| formula | space group | case | experiment | method | remark | highest zone-center phonon frequency [cm⁻¹] |
|---|---|---|---|---|---|---|
| TiNbAlC | P-6m2 | +3% uniaxial strain along [0001], other dimensions held | - | PBEsol | without LO-TO splitting | 649 |
| rock-salt yttrium monoselenide | Fm-3m | +1.2% (001) biaxial strain | - | r2SCAN | without LO-TO splitting | 211 |
| w-BN | P63mc | +1.5% biaxial strain in the (0001) plane | unstrained BN (hexagonal, AA' stacking, P63/mmc): highest zone-centre phonon 1366 cm⁻¹ (Raman spectroscopy) | PBE | without LO-TO splitting | 1093 |
| ordered AlTe0.5Se0.5 | R3m | - | - | PBE+D3(BJ) | without LO-TO splitting | 446 |
| rock-salt scandium nitride | Fm-3m | - | ScN (Fm-3m): highest zone-centre phonon 340.7 cm⁻¹ (film, spectroscopic ellipsometry) | PBE | without LO-TO splitting | 283 |
| CaF2 | Fm-3m | +2.25% shear strain between [001] and [110] | unstrained CaF2 (fluorite, Fm-3m): highest zone-centre phonon 320 cm⁻¹ (Raman spectroscopy) | r2SCAN | without LO-TO splitting | 332 |
| LaBaSi4 | P2/m | - | - | PET-OMAD-S (machine-learned potential) | without LO-TO splitting | 422 |
| PbSb2O6-type calcium metaantimonate | - | uniaxial strain ε = +1.5% along [1-100] | - | PBEsol | without LO-TO splitting | 646 |
| aluminum arsenide | - | uniaxial strain ε = +1.5% along [111] | unstrained AlAs (zinc blende, F-43m): highest zone-centre phonon 363 cm⁻¹ (Raman) | MACE-MPA-0 (machine-learned potential) | without LO-TO splitting | 328 |
| ordered Al0.5In0.5CuO2 | P-3m1 | -0.8% (0001) biaxial strain | - | MACE-MPA-0+D3(BJ) (machine-learned potential) | without LO-TO splitting | 735 |
| zirconium disulfide | - | 2D sheet | - | PET-OMat-S (machine-learned potential) | without LO-TO splitting | 335 |
| Sn2LaKO6 | P4/mmm | - | - | PBEsol | without LO-TO splitting | 732 |